DFT results

DFT-HSE06 predicts that V7Ag in I4/mmm (remark: doubtful: it includes the strain energy of another functional's geometry) has a formation energy per atom of 0.15 eV per atom.
HSE06+D3 gives C2H6O6 in P21/c a lowest zone-centre optic mode frequency (negative when imaginary) of 65.19 cm-1.
DFT-PBEsol gives SeSnZn in #156 a formation energy per atom of -0.21 eV per atom.
DFT-r2SCAN predicts that GaNi<sub>3</sub> in #139 has a formation energy per atom of -0.26 eV per atom.
HSE06+D3 gives CF5NS2 in P-1 (at 3 GPa) a volume per atom of 12.9 Å³ per atom. As measured, CF5NS2 (P-1) at ambient pressure has a volume of 15.72 Å³/atom (diffraction).
r²SCAN+rVV10 predicts that NbTaTe<sub>8</sub>VW in #8 (ε<sub>biax</sub> = +1.5% in the (100) plane) has a unit-cell parameter a of 28.16 Å, a b lattice parameter of 3.705 Å, a lattice parameter c of 6.399 Å, a ρ<sub>calc</sub> of 7.810 g cm⁻³, a mean nearest-neighbour distance of 2.752 Å and a minimum first-shell coordination distance d<sub>min</sub> of V of 2.746 Å.
HISS gives CrHf<sub>2</sub>N<sub>5</sub>Zr<sub>2</sub> in #71 (alternating spin-up and spin-down (001) planes) (remark: doubtful: it includes the strain energy of another functional's geometry) an energy relative to the FM-initialized state of 14.13 meV per Cr atom.
DFT-PBEsol predicts that C<sub>3</sub>HfSiTi<sub>3</sub> in #160 (+1% strain along the [0001] axis, no transverse cell relaxation) has a calculated E<sub>gap</sub> of 0.00 eV.
DFT-HSE06 gives CaCd<sub>2</sub>Cs<sub>2</sub>S<sub>4</sub> in #12 a lowest zone-centre optic mode frequency (negative when imaginary) of 36.84 cm-1.
DFT-r2SCAN predicts that CaCuO<sub>2</sub> in #65 (at 12 GPa) has a unit-cell parameter a of 5.295 Å, a b lattice parameter of 10.80 Å, a lattice parameter c of 3.011 Å, a ρ<sub>calc</sub> of 5.232 g cm⁻³, a mean nearest-neighbour distance of 2.021 Å and a minimum first-shell coordination distance d<sub>min</sub> of Ca of 2.360 Å.
SevenNet-l3i5 (machine-learned potential) predicts that Co<sub>4</sub>Nb<sub>2</sub>Si<sub>3</sub> in #164 (remark: doubtful: it relaxed to a cell whose proportions differ from the given one's by over 8%; without LO-TO splitting) has a maximum zone-center phonon frequency (no LO-TO splitting) of 289 cm-1.
r²SCAN-L gives YBiO4 in I41/amd (-2.4% biaxial strain in the (001) plane, other dimensions held) a calculated minimum direct band gap of 1.143 eV.
DFT-PBEsol gives Co<sub>3</sub>FePd<sub>3</sub> in #44 (at 8 GPa) a volume per atom of 12.1 Å³ per atom.
DFT-r2SCAN gives HfO<sub>6</sub>Zr<sub>2</sub> in #164 a volume per atom of 10.9 Å³ per atom.
DFT-r2SCAN gives CsKMgPb in Amm2 a bulk modulus B of 11 GPa.
PET-MAD-S 1.6 (machine-learned potential) gives Hg<sub>2</sub>P<sub>2</sub>Sr in #164 (remark: without LO-TO splitting) a maximum zone-center phonon frequency (no LO-TO splitting) of 224 cm-1.
DFT-HSE06 predicts that AsFe<sub>3</sub> in #221 has a lowest zone-centre optic mode frequency (negative when imaginary) of 184.9 cm-1.
SevenNet-0+D3(BJ) (machine-learned potential) predicts that CdHg<sub>2</sub>MgSe<sub>4</sub> in #160 (ordered R3m structure with 40% unlike-atom pairs) has a relative energy taking the R3m atomic ordering with 20% unlike-species pairs as zero of 6.825 meV per atom.
PET-MAD-S 1.6 (machine-learned potential) gives antiperovskite AlCLu<sub>3</sub> a volume per atom of 20.7 Å³ per atom.
rev-vdW-DF2 gives Se<sub>8</sub>VW<sub>3</sub> in #25 (ε<sub>biax</sub> = -1% in the (010) plane) a volume per atom of 20.1 Å³ per atom.
GLLB-SC predicts that AgAlTe2 in I-42d (at 4.5 GPa) has a calculated E<sub>gap</sub> of 2.68 eV. Measurements on AgAlTe2 (chalcopyrite, I-42d) at ambient pressure find a band gap of 2.27 eV (direct).
DFT-r2SCAN gives Ba<sub>3</sub>C in #67 (at the lattice parameters of Ba<sub>3</sub>O) a mean nearest-neighbour distance of 3.113 Å and an average of the 4 shortest interatomic distances from the C site of 2.629 Å.
DFT-PBEsol predicts that V3FeAl2C2 in P3m1 has a magnetic moment per atom of 0.22 μB per atom.
DFT-PBEsol gives NiRu<sub>3</sub> in #25 (ε<sub>biax</sub> = +0.75% in the (001) plane) a volume per atom of 12.8 Å³ per atom.